Calculated properties

TM predicts that ZrGaTl2 (#139) has a N(E) within ~0.2 eV of EF of 0.329 states/eV per atom and a mean Fermi velocity ⟨vF⟩ of 7.049 10⁵ m/s.

r2SCAN meta-GGA predicts that Ba4H4ICl3 (#107) has a ρ of 4.346 g/cc, an average nearest-neighbour interatomic distance of 2.889 Å, an a of 6.372 Å, a c of 14.80 Å and an average Cl-site bond length (14 nearest neighbors) of 3.575 Å.

DFT (PBEsol) predicts that Al3N2P (#156) has a N(E) within ~0.2 eV of EF of 0.130 states/eV per atom, a Voigt–Reuss–Hill shear modulus of 59.37 GPa, an E_Hill of 154.6 GPa, a C11 of 205.5 GPa, a C12 of 61.31 GPa and a C13 of 88.70 GPa.

rVV10 gives Ti2SnS5Te (P1) (remark: without LO-TO splitting) a maximum zone-center phonon frequency (no LO-TO splitting) of 347 cm⁻¹.

GW (G₀W₀@r2SCAN) gives GaAlB2N4 (#6) a computed direct gap Eg,dir of 5.763 eV.

rVV10 predicts that HfZrS2Se2 (#8) (under uniaxial strain of +2% in the [010] direction) has a computed VBM–CBM gap of 0.63 eV.

HSE06 hybrid DFT predicts that MgZrIrIn (F-43m) (+1.5% biaxial strain in the (001) plane) has a computed direct gap Eg,dir of 1.829 eV, a strain energy Es of 2.952 meV/atom and a mean in-plane stress σ∥ (positive = tensile) of 1.889 GPa.

rev-vdW-DF2 predicts that HgSiPH (#156) has a lowest ω_opt(Γ) (< 0 if imaginary) of 22.27 cm⁻¹.

HSE06 hybrid DFT predicts that Mn3Pt (#99) (remark: not the ground state) has a total magnetic moment per atom of 0.00 μB per atom.

LDA (VWN) gives TaRh (Pnma) a N(E) within ~0.2 eV of EF of 0.567 states/eV per atom.

GW (G₀W₀@r2SCAN) predicts that MgZn4S3Se2 (#160) (under uniaxial strain of +2.4% in the [1-100] direction) has a computed VBM–CBM gap of 2.90 eV.

HSE06 hybrid DFT gives NiCu4In (#191) a mean atomic volume of 13.3 Å³/atom.

DFT (PBEsol) gives In2Ga3AsP4 (#160) a ΔHf of -0.27 eV/atom.

SevenNet-0+D3(BJ) (machine-learned potential) predicts that LiLu2NbO6 (#146) (remark: without LO-TO splitting) has a maximum zone-center phonon frequency (no LO-TO splitting) of 702 cm⁻¹.

Measurements on HgTe (F-43m) at ambient pressure find a volume of 33.50 Å³/atom (diffraction). DFT (PBEsol) gives HgTe (#216) (at 2 gigapascals) a mean atomic volume of 33.1 Å³/atom.

MACE-MPA-0 (machine-learned potential) predicts that KNa3H2O2Cl2 (#6) has a bulk modulus K of 22 GPa.

HSE06 hybrid DFT gives ScGa2Al2N5 (R3m) (+1% biaxial strain in the (0001) plane) a lowest ω_opt(Γ) (< 0 if imaginary) of 71.51 cm⁻¹.

SevenNet-l3i5 (machine-learned potential) predicts that Na2SrSiO4 (I-42m) (remark: without LO-TO splitting) has a maximum zone-center phonon frequency (no LO-TO splitting) of 831 cm⁻¹.

DD-r2SCANH gives CaBi2O4 (R-3m) a computed VBM–CBM gap of 3.87 eV.

When Au0.5Pt0.5 (alloy) is measured, the resistivity is 43.5 μΩ cm (quenched single-phase solid solution, approximate maximum near 50% Au). DFT (PBEsol) gives PtAu (P63/mmc) a resistivity ρ at 300 K of 5.7 μΩ cm.

DFT-LDA predicts that MgCdHgCuO4 (#8) has a N(E) within ~0.2 eV of EF of 0.541 states/eV per atom and a largest on-site spin moment of 0.000 Bohr magnetons.

DFT (PBEsol) gives Mg2Hg2SSe3 (P3m1) a lowest ω_opt(Γ) (< 0 if imaginary) of 20.07 cm⁻¹.

PET-OMAD-S (machine-learned potential) predicts that SrMgCd2Zn2 (#164) (remark: without LO-TO splitting) has a maximum zone-center phonon frequency (no LO-TO splitting) of 190 cm⁻¹.

DD-RSH-CAM gives Sn2Pb2S2TeSe (Pm) a computed VBM–CBM gap of 0.94 eV.

r2SCAN meta-GGA gives SrLaInSn (#216) a N(E) within ~0.2 eV of EF of 0.604 states/eV per atom, a mean Fermi velocity ⟨vF⟩ of 6.090 10⁵ m/s, a Drude plasma energy ħω_p averaged over directions of 4.581 eV and an orientation-averaged ρλ product of 15.36 10⁻¹⁶ Ω m².

DFT (PBEsol) predicts that scheelite-type LaAsO4 has a bulk modulus K of 137 GPa.

r2SCAN meta-GGA predicts that SrAg2SiTe4 (#23) (remark: without LO-TO splitting) has a maximum zone-center phonon frequency (no LO-TO splitting) of 352 cm⁻¹.

HSE06 hybrid DFT gives Ga3BP4 (#8) a computed VBM–CBM gap of 1.42 eV.

BEEF-vdW gives TiSiC2 (#115) a mean atomic volume of 11.9 Å³/atom.

SOGGA gives HgP2 (#164) a N(E) within ~0.2 eV of EF of 0.025 states/eV per atom.

HSE06 hybrid DFT predicts that K3Sc3Se2STe3 (Cm) (+0.8% uniaxial strain along [100]) has a computed direct gap Eg,dir of 2.335 eV.

r2SCAN meta-GGA gives Na2SrGeI6 (#146) (lattice parameters set to Na2SrSnI6 values) an average nearest-neighbour interatomic distance of 3.122 Å and an average Ge-site bond length (6 nearest neighbors) of 3.068 Å.